BLYP predicts that a substitutional B impurity in diamond (carbon) (1 in 54) (remark: doubtful: it includes the strain energy of another functional's geometry) has a substitutional energy of 0.94 eV.
LDA gives Si at the Al position in 2H-silver aluminate (1 in 8) a theoretical largest gap near E_F of 1.120 eV and a theoretical energy of the lowest unoccupied state relative to the highest occupied state of 0.000 eV. Experimentally, undoped AgAlO2 (orthorhombic β, Pna21) has a band gap of 2.95 eV.
PBE predicts that a neutral vacancy on the Sb sublattice in B3 aluminum antimonide (32-atom cell) (remark: doubtful) has a total magnetization of the cell of 0.330 μB and a maximum spin magnetic moment on a single atom of 0.051 μB.
LDA gives Li2AlGaO4 [C222_1] (remark: doubtful: it includes the strain energy of another functional's geometry) an energy relative to the composition-weighted average of LiAlO2 and LiGaO2 in their P41212 forms of 3.819 meV atom⁻¹.
PBE0@PBE predicts that the (001) face of baddeleyite-type TaNO (7.7 Å film) has an electron affinity χ of 4.14 eV.
optB88-vdW predicts that the (110) face of MgHfN2 [I-42d] (3.4 Å film) has an ionisation energy of 3.87 eV.
PBE+D3(BJ) predicts that a 2D form of InGaS2 [R3m] (1 layer) has an effective mass of electrons of 0.22 m₀.
PET-MAD-S 1.6 (machine-learned potential) gives InGaTe2 [I222] (remark: doubtful: the cell and its end members may not have kept one structure) an energy relative to the composition-weighted average of InTe and GaTe in their I4/mcm forms of 3.992 meV atom⁻¹.
LDA predicts that BTaO4 [I41/amd] has a theoretical largest gap near E_F of 3.479 eV and a theoretical energy of the lowest unoccupied state relative to the highest occupied state of 3.479 eV.
PBE gives the (100) surface of FeMoAs2 [Pmn21] (10.0 Å film) an average nearest-neighbour interatomic distance of 2.421 Å, a film thickness t from the outermost nuclear positions of 8.640 Å and a minimum nearest-neighbour distance of 2.319 Å.
PBEsol gives Sn2ZrTiO6 [P4mm] a mean atomic volume of 13.5 Å3/atom.
PBEsol predicts that the (100) face of TaNb [P2_1/m] (5.6 Å film) has a surface formation energy of 2.81 J/m2.
rev-vdW-DF2 gives the (10-10) face of TaNb2N3 [R32] (7.3 Å film) a WF of 4.34 eV.
PBE+D3 gives the (010) face of Bi2Sb2Se3Te3 [Cm] (6.3 Å film) an electron affinity χ of 4.17 eV.
PBEsol gives As at the S position (next to 6 Ca) in BaCa2S3 [P-3m1] (1 in 12) a total magnetization of the cell of 1 μB and a maximum spin magnetic moment on a single atom of 0.305 μB.
PBE+D3(BJ) predicts that a 2D form of Sb4Se3Te3 [C2/m] (2 layers) has an ionisation energy of 4.87 eV.
PBE gives a 2D form of 1T-hafnium diselenide (1 layer) a theoretical lowest direct band-gap energy E_dir of 1.454 eV. Experiment gives bulk HfSe2 (1T, P-3m1) a smallest direct gap of 2.02 eV (reflectivity).
PET-MAD-S 1.6 (machine-learned potential) gives a neutral Hf antisite on the Ti site in Hf2ZrTi2N5 [C2/m] (30-atom cell, from the pure elements) a ΔE_f of 0.05 eV.
LDA gives a neutral vacancy on the S sublattice (site 4 of 4) in W3MoS4Te4 [Pm] (24-atom cell, from the pure elements) (remark: doubtful: it includes the strain energy of another functional's geometry) a ΔE_f of 2.68 eV.
MACE-MPA-0 (machine-learned potential) gives In2GaAs3 [Imm2] a ΔE_f of -0.27 eV/atom.
PBE gives Bi at the Se position (next to 2 Ta and 1 Zr) in a sheet of HfZrTaSe6 (1 in 18) (remark: doubtful) a WF of 4.80 eV.
PBE gives Se substituting for As in WMoP3As [Cm] (16.7% Se) a lattice parameter a of 8.691 Å, a length of lattice vector b of 3.230 Å, a cell length c of 7.559 Å, a mean dopant–neighbour distance over the 6 closest atoms of 2.592 Å and a relative variation of the volume per atom of 0.331 %.
PBE predicts that In at the Si position in SiGe [P3m1] (1 in 18) has a lattice parameter a of 3.973 Å, a cell length c of 6.555 Å, a mean dopant–neighbour distance over the 4 closest atoms of 2.585 Å and a relative variation of the volume per atom of 1.525 %.
HSE06@PBE gives a slab model of the (11-20) surface of CsBiF6 (cesium hexafluorobismuthate) (about 8 Å thick, with H for the outermost F) an ionisation energy of 9.58 eV.
PBE predicts that a neutral native Si interstitial in PtPdSi2 [P2_1/m] (32-atom cell, from the pure elements) (remark: doubtful: it includes the strain energy of another functional's geometry) has a ΔE_f of 4.75 eV.
MACE-MPA-0+D3(BJ) (machine-learned potential) gives Sb at the Te position in W3MoSe6Te2 [Pmm2] (1 in 4) a substitutional energy of 0.75 eV.
rev-vdW-DF2 predicts that GeSb2Se4 [R3m] has a lattice parameter a of 4.022 Å, a cell length c of 38.94 Å, a volumetric mass density of 5.773 g/cm^3, an average nearest-neighbour interatomic distance of 2.793 Å and an average layer-to-layer distance of 12.98 Å.
PBEsol gives the (010) face of ScIn2Cu3O6 [C2/m] (4.9 Å film) an ionisation energy of 4.64 eV.
PBE gives WMoSi4 [C2/m] a minimum nearest-neighbour distance of 2.596 Å.
WC predicts that the (001) surface of baddeleyite-type TiO2 [P21/c] (7.5 Å film) has an electron affinity χ of 4.77 eV. In the lab, TiO2 (phase not stated) shows an electron affinity of 3.9 eV.
PBE predicts that the (11-20) face of InGa3Sb4 [R3m] (4.5 Å film) has an average nearest-neighbour interatomic distance of 2.671 Å, a film thickness t from the outermost nuclear positions of 3.146 Å and a minimum nearest-neighbour distance of 2.642 Å.
r2SCAN predicts that W2MoGe2Si4 [Fmm2] has a ΔE_f of -0.20 eV/atom.